Computed values

| compound | symmetry | system | functional | remark | result | experimental value |
|---|---|---|---|---|---|---|
| M'-YTaO4 | P2/c | Ti on Ta's site | r2SCAN, against HSE06's band edges | - | defect's donor level, below the conduction-band bottom 4.50 eV; defect's acceptor level, above the valence-band top 1.18 eV; defect's deepest level, from the nearer band edge 1.18 eV; peak of the defect's emission 3.52 eV; defect's classical barrier to capture 2.81 eV | - |
| B₆Nd | Pm3̄m | - | DFT-r2SCAN | - | volume 10.1 Å³/atom | volume 10.05 Å³/atom (diffraction) |
| Cl₂Er₂O₅Ra₃ | I4/mmm | - | DFT-HSE06 | 4f levels left out | computed least direct gap 5.29 eV | - |
| Al₁₂La | I4/mmm | (100) slab, slab: large | RPBE | - | adsorption energy of O by RPBE -1.609 eV | - |
| O₄Rb₄Sn | P1̄ | - | DD-RSH-CAM | - | computed band gap by DD-RSH-CAM 6.04 eV | - |
| Ge₆Mn₆U | P6/mmm | elements: metals | DFT-r2SCAN | - | energy of the cheapest swap of two unlike atoms 1.75 eV | - |
| AsGeNi₅ | P4/mmm | (001) slab | DFT-r2SCAN | - | adsorption energy of H by r2SCAN -0.85 eV; adsorption energy of N by r2SCAN -1.07 eV; adsorption energy of H less that of N by r2SCAN 0.228 eV | - |
| PbFeV5O11 | Cmc21 | (010) surface | r2SCAN+U | - | adsorption energy of H2O on a metal or metalloid ion -1.06 eV; adsorption energy of CO on a metal or metalloid ion -0.60 eV; adsorption energy of CO on a metal or metalloid ion less that of H2O 0.46 eV | - |
| AlCa₂Zn₆ | P3̄m1 | - | r2SCAN+rVV10 | - | volume 18.2 Å³/atom | - |
| Hf₃In₃Pd₂ | P6̄2m | - | DFT-r2SCAN | - | bulk modulus 125 GPa | - |
| AlGe₂La₂ | C2/c | (100) slab | r2SCAN+rVV10 | - | work function 2.90 eV | - |
| spinel Ga₂MgO₄ | Fd3̄m | - | DFT-HSE06 | - | computed band gap 5.11 eV | - |
| As₂BaCuMn | P4/nmm | (102) slab | DFT-r2SCAN | - | surface energy 0.67 J/m2 | - |
| MgO₉V₃ | C2/c | - | r2SCAN+U | - | bulk modulus 28 GPa | - |
| VMo3O6 | R3 | - | r2SCAN+U | - | shear modulus 59 GPa; Young's modulus 161 GPa | - |
| orthorhombic CdP₂ | - | - | DFT-r2SCAN | - | volume 23.3 Å³/atom | volume 23.07 Å³/atom (diffraction) |